zinc phosphide (Zn₃P₂) (space group Ia3̄, #206) / DFT (PBEsol) / volume per atom 17.9 A^3/atom [measured: Zn3P2 (P42/nmc): volume 18.59 Å³/atom (diffraction)]
YSc₅N₆ (space group P2/m, #10) / RPBE / volume per atom 12.3 A^3/atom
cadmium telluride (CdTe) / DFT (PBEsol) / volume per atom 34.2 A^3/atom [measured: volume 34.01 Å³/atom (diffraction)]
PTaF₈ (space group Cmmm, #65) / PET-MAD-S 1.6+D3(BJ) (machine-learned potential) / volume per atom 14.6 A^3/atom
Ga₆P₃As₂Sb (space group Cm, #8), +1% biaxial strain parallel to (010) / DFT (PBEsol) / volume per atom 22.6 A^3/atom
indium phosphide (InP) / PBE+SOC / volume per atom 26.4 A^3/atom [measured: volume 25.27 Å³/atom (diffraction)]
TaMo2S3Se3 (space group P3m1) / optB88-vdW / volume per atom 20.2 A^3/atom
NaInO (space group P4/mmm, #123) / DFT (PBE) / volume per atom 17.5 A^3/atom
tetragonal platinum(II) sulfide, +1.5% biaxial strain parallel to (100) / PET-OMAD-S (machine-learned potential) / volume per atom 18.6 A^3/atom [measured: unstrained PtS (P42/mmc): volume 18.36 Å³/atom (diffraction)]
Re₃WSe₂Te₆ (space group P3m1, #156) / rev-vdW-DF2 / volume per atom 24.3 A^3/atom
In2GaP2As (space group P3m1) / WC / volume per atom 25.0 A^3/atom
B2 AuMg / SevenNet-0 (machine-learned potential) / volume per atom 18.1 A^3/atom [measured: volume 17.48 Å³/atom (diffraction)]